Simulation summary

Fe8Pt(1 0 0) surface (I4/mmm, tetragonal), slab thickness = 12.8 Å
functional: PBEsol
work function: 4.05 eV

Co2Ni, (001) film, about 10 Å thick ({100} on the underlying cubic axes)
functional: HSEsol
net moment: 1.55 μB/atom

LaRhSn2 (P2_1/m, monoclinic)
functional: PBEsol
density of states within about 0.4 eV of the Fermi level: 0.436 states/eV per atom

C3N2H4I (C2/m, monoclinic)
functional: LDA
mean electron mass: 1.81 m_e

PdCu4Zn5(1 1 0) surface (P4/mmm, tetragonal), slab thickness = 6.3 Å
functional: r2SCAN+D3(BJ)
remark: doubtful: it includes the strain energy of another functional's geometry
surface energy: 1.71 J/m2

CsO4Br (I4_1/amd, tetragonal)
functional: HSE06+BSE
binding energy of the lowest direct exciton: 3.507 eV
energy of the lowest bright exciton: 4.055 eV

Ca2AsI (R-3m), (11-20) surface, 8.7 Å film
functional: r2SCAN
ionization energy: 3.97 eV

B2 YZn, zinc-site aluminum (Al_Zn), substituted fraction x = 1/16
functional: r2SCAN
substitution energy: -0.18 eV

YIrPtSi2(1 0 0) surface (P4/nmm, tetragonal), slab thickness = 8.2 Å
functional: HSE12
remark: doubtful: it includes the strain energy of another functional's geometry
surface energy: 1.99 J/m2

NbIrCo2 (P4/mmm, tetragonal), cobalt-site nickel (Ni_Co), substituted fraction x = 1/16
functional: optPBE-vdW
remark: doubtful: it includes the strain energy of another functional's geometry
substitution energy: -0.10 eV

La2Rh3PdGa4 (C222), Sn substituting for Ga (site 1 of 3), 1 in 12
functional: PBEsol
density of states within about 0.4 eV of the Fermi level: 0.636 states/eV per atom

LaPt2Ge (Pnma, orthorhombic)
functional: vdW-DF3-opt2
remark: doubtful: it includes the strain energy of another functional's geometry
energy of formation: -0.98 eV/atom

AgSi2P3 (Cm)
functional: PBEsol
volume: 19.1 Å³/atom

MoOCl3 (C2, monoclinic)
functional: PBEsol+DMFT
largest lasting moment of a d shell in the paramagnet: 0.869 μB
largest instantaneous moment of a d shell: 1.714 μB

Ta2GaC MAX phase, tantalum-site bismuth (Bi_Ta), substituted fraction x = 1/16
functional: PBEsol
substitution energy: 5.28 eV

Sc4CNSe2 (P2/m, monoclinic), neutral nitrogen-on-carbon antisite (N_C), 32-atom supercell, elemental reference states
functional: HSE06
remark: doubtful: it includes the strain energy of another functional's geometry
defect formation energy: -1.66 eV

NbVI6 (P-31m, trigonal)
functional: r2SCAN0
largest spin moment on one atom: 2.607 μB

Ta2Mo5C3N4 (P-6m2, hexagonal), carbon-site boron (B_C) (next to 3 Mo and 3 Ta), with 16.7% boron
functional: MS1
density of states within about 0.4 eV of the Fermi level: 0.442 states/eV per atom

ZrPt4S5Se5 (Cm, monoclinic), isolated sheet, 2-layer stack
functional: r2SCAN+D3(BJ)-ATM
mean electron mass: 0.71 m_e

ScZrPd4Ga2 (P-6m2, hexagonal), neutral zirconium monovacancy (V_Zr), 32-atom host supercell
functional: r2SCAN
mean outward shift of the defect site's first shell of neighbours: 0.010 Å
largest shift of a host atom: 0.116 Å

Ti3Al(1 0 0) surface (I4/mmm, tetragonal), slab thickness = 5.9 Å
functional: LDA
work function: 4.00 eV

BaNb2O6 (Pbam)
functional: HSE06
volume: 13.8 Å³/atom
expt.: BaNb2O6 (P21/c): volume = 13.86 Å³/atom (diffraction)

tetragonal spinel GeCu2O4, copper-site manganese (Mn_Cu), substituted fraction x = 1/8
functional: optPBE-vdW
remark: not the ground state
net spin moment of the cell: 10 μB
largest spin moment on one atom: 3.575 μB

Hf2IrSi2(1 0 0) surface (P4/mbm, tetragonal), slab thickness = 9.3 Å
functional: PET-MAD-S 1.6 (machine-learned potential)
surface energy: 2.32 J/m2